Simulation summary

La$_{3}$Bi$_{2}$Se (space group P$\bar{3}$m1) by r²SCAN+rVV10 → volume 33.5 Å³/atom
SrIn$_{2}$P$_{2}$ (space group P6$_{3}$/mmc) by DFT-r2SCAN → volume 26.4 Å³/atom; vs experiment: volume = 25.86 Å³/atom (90 K, diffraction)
LaCCl (space group C2/m) by DFT-r2SCAN → volume 24.1 Å³/atom
Mg$_{2}$CdO$_{3}$ (space group Immm) by DFT-HSE06 → volume 10.7 Å³/atom
Cu$_{3}$Mn$_{3}$O$_{8}$ (space group P4$_{3}$2$_{1}$2) by r²SCAN+U → volume 10.2 Å³/atom
HgSH (space group P2$_{1}$/c) by r²SCAN+rVV10 → volume 19.7 Å³/atom
Zn2In2O5 (space group R3m) by DFT-HSE06 → volume 12.9 Å³/atom
Pb$_{2}$TeSe (space group R$\bar{3}$m) by DFT-r2SCAN → volume 32.1 Å³/atom
Pd3Ge2 (space group Cmcm) by DFT-r2SCAN → volume 15.8 Å³/atom
Bi$_{14}$MoO$_{24}$ (space group P1) by DFT-HSE06 → volume 17.5 Å³/atom
Al$_{2}$MoO$_{6}$ (space group P4$_{2}$/mnm) by r²SCAN+U → volume 9.6 Å³/atom
Sr$_{3}$LaMn$_{2}$O$_{8}$ (space group Amm2) by DFT-r2SCAN → volume 13.2 Å³/atom
bismoclite (BiOCl) by rev-vdW-DF2 → volume 18.9 Å³/atom; vs experiment: volume = 18.59 Å³/atom (diffraction)
ZrFe$_{6}$Ge$_{6}$ (space group P6/mmm) by DFT-r2SCAN → volume 13.9 Å³/atom; vs experiment: volume = 13.59 Å³/atom (diffraction)
Mo3S4 (space group R-3) by DFT-PBEsol → volume 18.7 Å³/atom; vs experiment: volume = 18.99 Å³/atom (diffraction)
YScB$_{4}$ (space group P6/mmm) by DFT-r2SCAN → volume 11.1 Å³/atom